Computed values

DFT-r2SCAN gives Sc2TiNbGe2 (space group P-4m2) (-1.5% biaxial strain in the (001) plane) an out-of-plane strain normal to (001) of 0.882 %.
When C10H12N2 (Cc) at ambient pressure is measured, the volume is 8.86 Å³/atom (100 K, diffraction). PET-OMat-S+D3(BJ) (machine-learned potential) predicts that C₁₀H₁₂N₂ (space group Cc) (pressurized to 1 GPa) (remark: doubtful: it relaxed to a cell whose proportions differ from the given one's by over 8%) has a cell volume per atom of 8.0 A^3/atom.
DFT (LDA) predicts that MnSeO₄ (space group Cmcm) (-2.25% equibiaxial strain in (001)) has a total magnetic moment per atom of 0.83 Bohr magnetons per atom.
SOGGA gives Cd4SnO5 (space group R3m) (at 8 GPa) a computed bandgap of 0.00 eV.
DFT-HSE06 gives TiAgAl (space group P63/mmc) an elastic constant C33 of 196.1 GPa, an elastic constant C44 of 49.71 GPa, a Hill-averaged Poisson ratio of 0.274, a polycrystalline P-wave velocity of 5.778 km s⁻¹, a shear sound speed (polycrystalline) of 3.223 km s⁻¹ and a Debye temperature from elastic wave velocities of 419.5 K.
Experimentally, Fe3Pt (Pm-3m) has an ordered moment of 2.7 μB (for Fe). WC predicts that L12 Fe3Pt (space group Pm-3m) (spins up-up-down) has a density of states N(E) averaged over approximately EF ± 0.2 eV of 1.558 states/eV per atom, a ⟨vF⟩ of 2.018 10⁵ m/s, a spin polarization near EF of 35.80 %, a highest spin magnetic moment among all atomic sites of 2.457 μB and an energy relative to the FM-initialized state of 111.5 meV per Fe atom.
SOGGA11 gives Mo₃Ga₂ (space group P4/mbm) a power reflection coefficient at 589 nm of 51.63 %, a refractive index n (λ = 589 nm) of 4.217, an extinction coefficient at 589 nm of 2.767, a refractive index n (λ = 193 nm) of 1.719 and an extinction coefficient at 193 nm of 1.549.
DFT-r2SCAN gives ZrZnPbAl (space group Pmmm) a density of states N(E) averaged over approximately EF ± 0.2 eV of 0.441 states/eV per atom.
DFT-PBEsol gives FeBi₂F₈ (space group C2/m) (remark: doubtful: the gap is so narrow that the bands may be crossed or inverted) a computed bandgap of 0.08 eV.
MACE-MPA-0 (machine-learned potential) predicts that CoIrNiSi₆ (space group P3m1) has a formation enthalpy of -0.45 eV per atom.
DFT (LDA) predicts that BaCaSnBiO₆ (space group F4̄3m) has a density of states N(E) averaged over approximately EF ± 0.2 eV of 0.103 states/eV per atom.
DFT-r2SCAN gives In2CoNi9 (space group P4/mmm) a formation enthalpy of -0.03 eV per atom.
DFT-r2SCAN gives PtAg (space group R3̄m) a cell volume per atom of 16.1 A^3/atom.
DFT-r2SCAN gives In2BNP2 (space group Cm) a cell volume per atom of 17.1 A^3/atom.
DFT-PBEsol predicts that FePt₂Ag (space group P4/mmm) (remark: without LO-TO splitting) has a top zone-centre optical mode of 261 cm^-1.
DFT-r2SCAN gives Nb₃Co₂Al₃ (space group P6̄2m) a shear sound speed (polycrystalline) of 3.734 km s⁻¹ and a Debye temperature from elastic wave velocities of 497.4 K.